DFT results

Formula	Symmetry	Case	Functional	Result	measured
ordered Li₂CuSb₀.₅P₀.₅	Pmn2₁	-	DFT (r2SCAN)	formation energy -0.43 eV/atom	-
ordered PbZr₀.₇₅Ti₀.₂₅O₃	Pm	-	DD-RSH-CAM with spin-orbit coupling	computed VBM–CBM gap 4.12 eV	-
half-Heusler LiMgSb	F-43m	(331) surface	DFT (r2SCAN)	surface energy 0.56 J/m2	-
SnSrO₃	I4/mmm	-	r2SCANh	mean atomic volume 13.2 Å³/atom	SnSrO3 (Pnma): volume 13.07 Å³/atom (diffraction)
Rh₅Si₃	Pbam	-	DFT (r2SCAN)	mean atomic volume 13.2 Å³/atom	-
GaTeI	Pnnm	-	r2SCAN+D4	formation energy -0.49 eV/atom	-
hexagonal Bi2Ge2Te5	P-3m1	-	rev-vdW-DF2	net magnetization 0.00 μ_B/atom	-
Ga₂ZnTi	P4/mmm	-	DFT (r2SCAN)	net magnetization 0.00 μ_B/atom	-
IrSr₃O₆	Pa3̄	-	r2SCAN+rVV10	formation energy -2.26 eV/atom	-
GaPt₃Si₅	Pmn2₁	-	DFT (r2SCAN)	formation energy -0.41 eV/atom	-
Mo₅Zr₇C₁₂	P6̄2m	-	DFT (r2SCAN)	mean atomic volume 11.7 Å³/atom	-
Pt₂IrHf₃Ge₃	P3m1	-	a learned potential, on a structure that the potential relaxed and DFT didn't	V_MLIP (MLIP-relaxed geometry, not DFT-relaxed) 18.97 Å³/atom; MLIP formation energy (MLIP-relaxed structure, no DFT relaxation) -0.933 eV/atom; machine-learned force field energy above the hull of competing phases (MLFF-optimised geometry, not optimised by DFT) 51 meV/atom	-
Ni₂Mg₃Ge	Fd3̄m	-	DFT (r2SCAN)	formation energy -0.30 eV/atom	-
pre-perovskite TiPbO₃	I4/m	-	r2SCAN+U	net magnetization 0.00 μ_B/atom	-
B2CS	Pmc21	-	DFT (r2SCAN)	volumetric mass density 3.08 g/cc; energy above the convex hull of competing phases 104 meV/atom; cohesion energy 5.93 eV/atom	-
HfBi₁₂O₂₀	I23	-	r2SCAN+rVV10	average surface energy of the equilibrium crystal shape 0.73 J/m2; equilibrium morphology flatness 1; elongation of the equilibrium morphology 1; equilibrium morphology sphericity 0.98; 5 nm particle formation energy -1.459 eV/atom	-